compound & symmetry & case & theory & remark & result & lab value \\
\hline
GeSn$_{2}$N$_{4}$ & No. 11 & +3% biaxial strain parallel to (001), zero out-of-plane strain & PET-OMat-S (machine-learned potential) & - & energy relative to the unstrained structure 24.00 meV per atom; mean in-plane stress σ$_{∥}$ (positive = tensile) 7.730 GPa & - \\
GaScSb$_{2}$ & No. 156 & - & GGA-PBEsol & without LO-TO splitting & highest optical phonon frequency at Γ 230 cm-1 & - \\
Tl3PBr6 & Fm-3m & at 0.5 GPa & PBE0@PBE & - & computed smallest direct gap 1.597 eV & - \\
BeLiAs & No. 129 & - & WC & - & cell volume per atom 14 Å³/atom & volume = 14.57 Å³/atom (diffraction) \\
Sn$_{2}$Ba$_{3}$ & No. 96 & uniaxial [001] strain of -1.5%, laterally clamped & LDA & - & direction-averaged hole mass m$_{h}$ (harmonic mean) 0.785 mₑ; energy relative to the unstrained structure 1.868 meV per atom; uniaxial normal stress (compression negative) -1.004 GPa & - \\
spinel TiCo$_{2}$O$_{4}$ & No. 227 & - & PET-OMat-S (machine-learned potential) & - & VRH shear modulus G 58.76 GPa; polycrystalline Young's modulus (Hill) 157.4 GPa; elastic constant C$_{11}$ 225.2 GPa; elastic constant C$_{12}$ 132.6 GPa; elastic constant C$_{44}$ 68.90 GPa; Poisson's ratio from the Hill-averaged bulk and shear moduli 0.340 & - \\
SnSc$_{2}$CdO$_{6}$ & No. 187 & - & MACE-MPA-0 (machine-learned potential) & - & elastic constant C$_{44}$ 39.12 GPa; Poisson's ratio from the Hill-averaged bulk and shear moduli 0.415 & - \\
WHfO$_{5}$ & No. 6 & biaxially strained by +1.5% in the (100) plane & GGA-PBE & doubtful & energy relative to the unstrained structure 3.762 meV per atom & - \\